Calculated properties

* BaAu3Ga in I4mm: PBEsol resistivity–mean free path product in the basal plane 14.74 10⁻¹⁶ Ω m², ρ0λ along c 22.19 10⁻¹⁶ Ω m², Hill-averaged Poisson ratio 0.442, longitudinal sound velocity vl (polycrystalline) 2.789 km s⁻¹, vt (polycrystal) 0.899 km s⁻¹, θD from elastic constants 107.6 K
* Au4La in I4/mmm: vdW-DF-cx electronic density of states near the Fermi level (within about 0.2 eV) 0.345 states/eV per atom
* Al2GaFe3 in P4/mmm: PET-OMat-S (machine-learned potential) elastic stiffness constant C44 119.2 GPa, Hill-averaged Poisson ratio 0.312, longitudinal sound velocity vl (polycrystalline) 6.229 km s⁻¹, vt (polycrystal) 3.253 km s⁻¹, θD from elastic constants 473.8 K
* Co3Mn in R-3m: PBEsol (remark: doubtful) longitudinal sound velocity vl (polycrystalline) 6.453 km s⁻¹, vt (polycrystal) 3.740 km s⁻¹, θD from elastic constants 570.0 K
* La2O3 in Pbcn: r2SCAN volume 17 Å3/atom; vs experiment: La2O3 (Ia-3): volume = 18.62 Å³/atom (diffraction)
* AlGaPbTe4 in P4/nbm: PBEsol elastic stiffness constant C33 75.55 GPa, elastic stiffness constant C44 20.25 GPa, Hill-averaged Poisson ratio 0.268, longitudinal sound velocity vl (polycrystalline) 2.969 km s⁻¹, vt (polycrystal) 1.671 km s⁻¹, θD from elastic constants 176.4 K
* Ag2Pt3Zn in P4/mmm: r2SCAN (remark: without LO-TO splitting) ω_max(Γ) 216 cm⁻¹
* Sc3MgO in Pm-3m, +4.5% shear strain between [110] and [001]: HSE12 computed Eg 0.0 eV
* NiMnCo2B2 in Fmm2: PBEsol+DMFT maximum dynamically screened moment of a d shell in the paramagnetic state 2.621 μB, max. instantaneous d moment 3.025 μB
* Ni2MoZrGe4 in P4mm: LDA electronic density of states near the Fermi level (within about 0.2 eV) 0.715 states/eV per atom, largest single-site spin moment (m_max) 0.000 μB
* ZnPtNiMg in F-43m: N12-SX electronic density of states near the Fermi level (within about 0.2 eV) 0.338 states/eV per atom, mean Fermi speed 8.755 10⁵ m/s
* GaZn2LiSe4 in I-42m: SCAN computed minimum direct energy gap 2.108 eV
* NbSbP2O10 in P4mm, -1.6% biaxial strain in the (001) plane: HSE06 computed Eg 3.6 eV
* TiV2Cu in F-43m: vdW-DF-C09 volume 13 Å3/atom
* MoNb3Ti4N4 in I4mm: SevenNet-l3i5 (machine-learned potential) (remark: doubtful: it relaxed to a cell whose proportions differ from the given one's by over 8%) vt (polycrystal) 3.618 km s⁻¹, θD from elastic constants 515.5 K
* CdSbP in P1: r2SCAN cell length a 4.776 Å, b 6.252 Å, c-axis lattice parameter 6.266 Å, density 5.466 g cm⁻³, ⟨dNN⟩ 2.470 Å, average distance between Cd and its 4 nearest neighbours 2.789 Å